Compound  Symmetry  System  observed  Method  Remark  Calculated energy gap [eV]
CrMnIrSi  F-43m  (110) surface, 4.1 Å film  -  vdW-DF-cx  -  0.00
WRu5  P-62m  (10-10) surface, 16.3 Å film  -  HSE  -  0.00
Hf6Co4Cu5Au  Amm2  -  -  GGA-PBEsol  -  0.00
VMnCoS4  Cm  -  -  LDA+SOC  -  0.00
Ti5Zn4Al  P4/mmm  (110) surface, 7.9 Å film  -  HISS  -  0.00
ilmenite-type calcium stannate(11-20) slab  -  11.0 Å film  bulk CaSnO3 (R-3): band gap = 4.4 eV (powder, optical absorption)  r²SCAN  -  2.90
La2YAg6Al6  Fmmm  -  -  HSE  -  0.00
LiCsSeO4  F-43m  -  -  r²SCAN+D3(BJ)-ATM  -  4.97
double perovskite PtZnLa2O6  -  -  -  HISS  -  4.28
Pt2RbSe3  R-3m  -  -  HSE  -  1.81
Sc2RuCo  P4/mmm  -  -  HSE  -  0.00
germanium carbide  Cmc2_1  -  -  HSE  -  2.90
PbSnSc6S  P3m1  -  -  GGA-PBEsol  -  0.00
AuV2S4(110) slab  Imm2  9.2 Å film  -  HSE12s  -  0.00
AlZn2Cu(100) slab  I4/mmm  7.5 Å film  -  HSE  -  0.00
Lu3YCa2O8  Cm  -  -  GGA-PBEsol  -  2.88
BeCN2(110) slab  I-42d  8.1 Å film  -  LDA  -  4.43
AlMoSb(100) slab  I4mm  3.4 Å film  -  HSE  -  0.00
Ga2Cu2Y(100) slab  P4/nmm  8.1 Å film  -  r²SCAN  -  0.00
3R-indium monoselenide  -  nanosheet, 2 layers  InSe (gamma, layered, R3m): optical gap = 1.9 eV (few layers, 2 layers, photoluminescence)  GW (G₀W₀@r²SCAN)  -  2.30
PtRh4Mg5  P4/mmm  -  -  GGA-PBEsol  -  0.00
PbSnSe2  R-3m  -  -  HISS  -  0.29
Sn4SbAs2(101) slab  I-42m  10.5 Å film  -  HSE12s  -  0.00
Ta4Mo  -  (100) film, about 11 Å thick ({210} on the underlying cubic axes), with Nb for the outermost Ta  -  HISS  -  0.00
AuNiMn4N2(11-20) slab  P-6m2  5.6 Å film  -  r²SCAN  -  0.00
MgBe7C4  P-43m  -  -  HSE  -  1.72
Sr4STe2Se  Cmmm  -  -  HSEsol  -  2.59
Ba2Te2Se3S  Amm2  -  -  r²SCAN  -  0.00
SrPdSb  I41md  (100) surface, 4.5 Å film  -  HSE  -  0.00
hafnium disulfide  R-3m  nanosheet, 3 layers  bulk HfS2 (P-3m1): band gap = 1.96 eV (indirect)  HSEsol  -  1.84
GaAgBaGe2(100) slab  I-4m2  4.6 Å film  -  optB86b-vdW  -  0.00
Mn3ScS4  Pm-3m  -  -  r²SCAN  not the ground state  0.00